First-principles data

Q: What does PBEsol give for Mg substituting for Sr in cubic SrTiO3 [Pm-3m] (1 in 8) (remark: doubtful)?
A: The ΔE_sub is 3.33 eV.

Q: What does PBE give for ZnHg8S3Te6 [P31m]?
A: The mixing enthalpy with respect to P3m1 Hg3STe2 and P3m1 Zn3STe2 is 7.213 meV/atom.

Task: estimate the LDA result for Ba2AlTaO6 [P4/mmm, tetragonal].
Answer: theoretical max. energy gap near E_F 0.796 eV and theoretical E_LUMO − E_HOMO 0.796 eV

Task: estimate the LDA result for a (11-20) film of RbSrCO3F (about 8 Å thick, with Se for the outermost O).
Answer: VBM depth below vacuum 5.22 eV

Task: estimate the PBE result for wurtzite BeO.
Answer: cell volume per atom 7.0 Å3/atom
In the lab, BeO (P63mc) shows a volume of 6.90 Å³/atom (diffraction).

Task: estimate the PET-OMAD-S (machine-learned potential) result for V_Al[0] in Ti2GaAl [Cmmm, orthorhombic] (32-atom simulation cell, with respect to the elemental phases).
Answer: E_f 2.55 eV

Q: What does HSE06@PBE give for Pb3SO6 [P21/m, monoclinic]?
A: The theoretical minimum direct band gap is 3.839 eV.

Task: estimate the PBE result for a neutral Si vacancy (site 5 of 5) in GeSi5C2 [Pmm2] (32-atom cell).
Answer: density of states within about 0.4 eV of the Fermi energy 0.177 states/eV per atom

Q: What does rSCAN give for Ni_Si in tetragonal WSi2 (1 in every 18 substituted) (remark: doubtful: it includes the strain energy of another functional's geometry)?
A: The ΔE_sub is 1.48 eV.

Task: estimate the WC result for covellite CuS [P63/mmc, hexagonal].
Answer: density of states within about 0.4 eV of the Fermi energy 0.304 states/eV per atom

Q: What does r2SCAN give for Cl substituting for O in tetragonal scheelite BiVO4 [I41/a] (12.5% Cl) (remark: doubtful)?
A: The average distance from the dopant site to its nearest neighbor is 2.391 Å and the ΔV/V (per-atom volumes) is 16.72 %.

Q: What does r2SCAN give for an AlPO4(001) slab [P21, monoclinic] (d_slab = 9.0 Å) (remark: doubtful: it includes the strain energy of another functional's geometry)?
A: The γ_surf is 1.03 J m⁻².